formula  space group  system  theory  remark  result  expt.
KRbAg2O4  Amm2  at 10 GPa  AM05  -  average volume per atom 15 Å3/atom  -
WSSe  #187  +2.4% shear strain between [1-100] and [0001]  HSE06+D3  -  calculated direct band gap 1.344 eV; total energy per atom referenced to zero strain 0.488 meV atom⁻¹; τ 0.318 GPa  WSSe (alloy, P63/mmc): optical gap 1.77 eV (1 layer, micro-photoluminescence peak)
ordered Mg₀.₅Zn₀.₅S₀.₂₅Te₀.₇₅  #25  +3% uniaxial strain along [100], other dimensions held  DFT-r2SCAN  without LO-TO splitting  highest Γ-point phonon frequency 329 1/cm  -
ordered Mg₀.₅Hg₀.₅S  #115  -3% uniaxial strain along [100], other dimensions held  DFT-PBEsol  -  total energy per atom referenced to zero strain 6.121 meV atom⁻¹; uniaxial normal stress (compression negative) -2.742 GPa  -
BeZn₃Te₄  #115  +2.4% biaxial strain in the (100) plane, other dimensions held  DFT-r2SCAN  -  calculated direct band gap 1.862 eV  -
NaGeO6I  P312  -1% biaxial strain in the (0001) plane  PET-OMat-S (machine-learned potential)  -  average volume per atom 13 Å3/atom  -
Ca2RuZnO6  I4/m  -  PBEsol+SOC  -  magnetic moment per atom 0.2 μ_B/atom  -
ordered Cs₀.₇₅Rb₀.₂₅Sr₀.₅Ca₀.₅As  #42  -  DFT-PBEsol  -  conduction-band effective mass 0.22 mₑ  -
Y₃AlN  #221  -  DFT-r2SCAN  -  density of states within about 0.4 eV of the Fermi energy 0.382 states/eV per atom; shear modulus (VRH average) 72.15 GPa; E_VRH 172.2 GPa; c11 194.2 GPa; c12 43.33 GPa; c44 70.05 GPa  -
NbMoB₂  #38  -  DFT-PBEsol  -  electrical resistivity at 300 K 13 μΩ·cm  -
ordered Ta₀.₇₅Nb₀.₂₅S₂  #166  -  rVV10  -  calculated band gap 0.0 eV  -
BiSO  #139  -  DFT-PBEsol  -  formation enthalpy -0.9 eV/atom  -
MgRh₅  #189  -1% biaxial strain in the (0001) plane  DFT-r2SCAN  -  average volume per atom 14 Å3/atom  -
Ba₂CdO₃  #71  -  DFT-r2SCAN  -  conduction-band effective mass 0.38 mₑ  -
CaAgBi  P63mc  -  GAM  doubtful: it relaxed to a cell whose proportions differ from the given one's by over 8%; without LO-TO splitting  highest Γ-point phonon frequency 194 1/cm  -
Ba2AuCuAl6  R-3m  -  rev-vdW-DF2  doubtful: it includes the strain energy of another functional's geometry  formation enthalpy -0.3 eV/atom  -
Cd6SSe5  P3m1  -  DFT-PBEsol  -  average volume per atom 28 Å3/atom  -
La₃Tl₂Zn  #164  -  DFT-r2SCAN  -  average volume per atom 30 Å3/atom  -
LiBa₄AgC₂O₁₀  #121  -  DFT-r2SCAN  without LO-TO splitting  highest Γ-point phonon frequency 1430 1/cm  -
Ca₂Rh₃As  #166  -  DFT-PBEsol  -  softest optical mode frequency at q = 0 (negative if unstable) 96.45 1/cm  -
ordered CdGe₀.₅Si₀.₅P₂  #82  at 3 GPa  DFT-HSE06  -  average volume per atom 21 Å3/atom  -
Pd₃In  #221  +1.6% uniaxial strain along [110]  mBEEF  -  density of states within about 0.2 eV of the Fermi energy 0.776 states/eV per atom; mean Fermi velocity ⟨vF⟩ 3.741 10⁵ m/s; total energy per atom referenced to zero strain 0.576 meV atom⁻¹; uniaxial normal stress (compression negative) 1.436 GPa  -
BiN2F5  Immm  -  HSE06+D3(BJ)  -  softest optical mode frequency at q = 0 (negative if unstable) 37.18 1/cm  -
ordered Ga₀.₆In₀.₄As₀.₈Sb₀.₂  #44  -  DFT (LDA)  -  formation enthalpy -0.2 eV/atom  -
Ag3PdNi  P2/m  at 4 GPa  DFT-r2SCAN  doubtful  softest optical mode frequency at q = 0 (negative if unstable) 14.73 1/cm  -
Cu₈Al  #139  -  GFN1-xTB (tight binding)  -  softest optical mode frequency at q = 0 (negative if unstable) 28.41 1/cm  -
Sc₂Co₅IrB₄  #65  -  DFT-r2SCAN  -  mass per unit volume 8.145 g/cm³; mean NN distance 2.170 Å; lattice parameter along the a axis 4.910 Å; lattice constant b 8.718 Å; c-axis length 5.906 Å; mean Ir–neighbor distance (4 nearest neighbors) 2.148 Å  -
Ag₂GaBSe₄  #82  -  r2SCAN-L  doubtful: it includes the strain energy of another functional's geometry  formation enthalpy -0.3 eV/atom  -
LiNbO3-type MgTiO3  R3c  -  DFT-PBEsol  -  ne − no -0.110  -
Ba₂CuO₂F  #166  -  DFT-PBEsol  -  calculated direct band gap 2.285 eV  -
scheelite-type ScVO₄  #88  -  DFT (LDA)  -  average volume per atom 10 Å3/atom  ScVO4 (I41/amd): volume 11.72 Å³/atom (diffraction)
AuRh₃  #187  -  DFT-PBEsol  -  phonon contribution to the basal-plane electrical resistivity at room temperature 18.14 μΩ·cm; phonon resistivity ρph parallel to c at room temperature 22.06 μΩ·cm; e-ph coupling constant 0.544; 300 K electron mean free path 3.160 nm  -